We ran HSE06 on Ba3Se2O9 (space group P63/mmc) and found that its computed direct gap Eg^dir is 4.10 eV.
We ran HSEsol on layered hexagonal MoMgN2 and found that its computed direct gap Eg^dir is 2.45 eV, its density is 6.58 g/cc and its decomposition energy (negative if stable) is -275 meV atom⁻¹.
When YKTe2 (space group R-3m, No. 166) is calculated with HSE06, the computed direct gap Eg^dir is 3.02 eV and the computed Eg (with SOC) is 1.66 eV.
When Sn2O3 (space group R-3, No. 148) is calculated with HSE06, the computed direct gap Eg^dir is 3.50 eV.
When BaSeO3 (space group P21/m, No. 11) is calculated with HSE06, the computed direct gap Eg^dir is 5.28 eV and the computed Eg (with SOC) is 5.28 eV.
When Bi2OSe2 (space group P4/nmm, No. 129) is calculated with HSE06, the computed direct gap Eg^dir is 1.16 eV and the computed Eg (with SOC) is 0.52 eV.
When TaAlN2 (space group P63/mmc, No. 194) is calculated with HSE06, the computed direct gap Eg^dir is 2.20 eV and the computed Eg (with SOC) is 1.61 eV.
We ran HSE06 on V3BiSr2O11 (space group P-1, No. 2) and found that its computed direct gap Eg^dir is 4.08 eV and its computed Eg (with SOC) is 3.91 eV.
We ran HSE06 on Ca2Mn3O8 (space group C2/m) and found that its computed direct gap Eg^dir is 3.61 eV, its density is 4.17 g/cc and its decomposition energy (negative if stable) is -73 meV atom⁻¹.
When Ca3SrO4 (space group Pm-3m, No. 221) is calculated with HSE06, the computed direct gap Eg^dir is 5.01 eV and the computed Eg (with SOC) is 4.97 eV.
We ran HSE06 on TaZnO3 (space group P-1, No. 2) and found that its computed direct gap Eg^dir is 2.89 eV, its computed Eg (with SOC) is 2.77 eV, its density is 7.10 g/cc and its decomposition energy (negative if stable) is 117 meV atom⁻¹.
When HAs3O6 (space group P21/c, No. 14) is calculated with HSE06, the computed direct gap Eg^dir is 5.47 eV, the computed Eg (with SOC) is 5.46 eV, the density is 3.34 g/cc and the decomposition energy (negative if stable) is -18 meV atom⁻¹.
We ran HSE06 on Bi3GaO6 (space group Cmc21) and found that its computed direct gap Eg^dir is 3.87 eV and its computed Eg (with SOC) is 3.01 eV.
Measurements on GaY3O6 (Cmc21) find a band gap of 5.49 eV (powder, UV-visible absorption). When GaY3O6 (space group Cmc21, No. 36) is calculated with HSE06, the computed direct gap Eg^dir is 5.57 eV.
In the lab, TaNaO3 (Pnma) shows a band gap of 3.96 eV (perovskite) and a band gap of 4.0 eV (perovskite, powder, solid-state synthesis at 850 °C). When TaNaO3 (space group Pnma, No. 62) is calculated with HSE06, the computed direct gap Eg^dir is 3.83 eV and the computed Eg (with SOC) is 3.83 eV.
When HfCuTlSe3 (space group Pnma, No. 62) is calculated with HSE06, the computed direct gap Eg^dir is 1.25 eV and the computed Eg (with SOC) is 1.17 eV.
We ran HSE06 on Al2BaTe2Se2 (space group Cccm, No. 66) and found that its computed direct gap Eg^dir is 3.39 eV.
Experiment gives CaTe3O8 (C2/c) a density of 5.699 g/cm³ (carlfriesite, calculated from cell, X-ray). We ran HSE06 on carlfriesite (CaTe3O8) and found that its computed direct gap Eg^dir is 3.95 eV, its computed Eg (with SOC) is 3.86 eV, its density is 5.59 g/cc and its decomposition energy (negative if stable) is -9 meV atom⁻¹.
When ZnCd2MgTe4 (space group I-4, No. 82) is calculated with HSE06+D3, the computed direct gap Eg^dir is 2.28 eV, the computed Eg (with SOC) is 1.98 eV, the density is 5.43 g/cc and the decomposition energy (negative if stable) is 22 meV atom⁻¹.
We ran HSE06 on ZnTlAsO4 (space group P21, No. 4) and found that its computed direct gap Eg^dir is 4.72 eV and its computed Eg (with SOC) is 4.48 eV.
When Cu3AsSe2S2 (space group C2) is calculated with HSE06, the computed direct gap Eg^dir is 0.79 eV, the density is 5.06 g/cc and the decomposition energy (negative if stable) is 5 meV atom⁻¹.
When C4S6 (space group P21/c, No. 14) is calculated with HSE06, the computed direct gap Eg^dir is 2.35 eV.
We ran HSE06 on ZnPSeS2 (space group C2/m) and found that its computed direct gap Eg^dir is 3.15 eV and its computed Eg (with SOC) is 2.75 eV.
We ran HSE06 on Mg2Ge3O8 (space group R-3m) and found that its computed direct gap Eg^dir is 4.42 eV.
When TaAlSr4O8 (space group Cmmm, No. 65) is calculated with HSE06, the computed direct gap Eg^dir is 5.14 eV.
When MgAg2SiTe4 (space group I-4, No. 82) is calculated with HSE06, the computed direct gap Eg^dir is 1.77 eV and the computed Eg (with SOC) is 1.55 eV.
When ZnCu2SiTe2S2 (space group C2, No. 5) is calculated with HSE06, the computed direct gap Eg^dir is 1.80 eV, the density is 5.04 g/cc and the decomposition energy (negative if stable) is 44 meV atom⁻¹.
Experimentally, Bi2O5Te (Aem2) has a band gap of 3.21 eV. We ran HSE06 on Bi2O5Te (space group Aem2, No. 39) and found that its computed direct gap Eg^dir is 3.36 eV.
We ran HSE06 on Mg4GeSi (space group R-3m, No. 166) and found that its computed direct gap Eg^dir is 1.32 eV and its computed Eg (with SOC) is 0.48 eV.
When NbGa4O8 (space group C2/m, No. 12) is calculated with HSE06, the computed direct gap Eg^dir is 1.79 eV.
We ran HSE06 on As4Se2S3 (space group C2/c, No. 15) and found that its computed direct gap Eg^dir is 1.58 eV and its computed Eg (with SOC) is 1.38 eV.
When Zn4Te3Se (space group Pmm2, No. 25) is calculated with HSE06+D3, the computed direct gap Eg^dir is 2.11 eV, the computed Eg (with SOC) is 1.87 eV, the density is 5.75 g/cc and the decomposition energy (negative if stable) is 14 meV atom⁻¹.